With hybrid DFT (HSE06), we obtain for Y3InO in Pm-3m a Poisson's ratio (Hill average) of 0.260, a longitudinal speed of sound in a polycrystal of 4.976 km/s, a transverse speed of sound in a polycrystal of 2.835 km/s and an elastic Debye temperature of 336.6 K.
With HSE06+D3(BJ), we obtain for orthorhombic Bi₂Se₂Te in No. 71 a calculated smallest direct gap of 0.463 eV and an energy relative to the R-3m structure of 102.8 meV/atom. In the lab, Bi2Se2Te (alloy, R-3m) shows a band gap of 0.25 eV (ARPES at 10-80 K).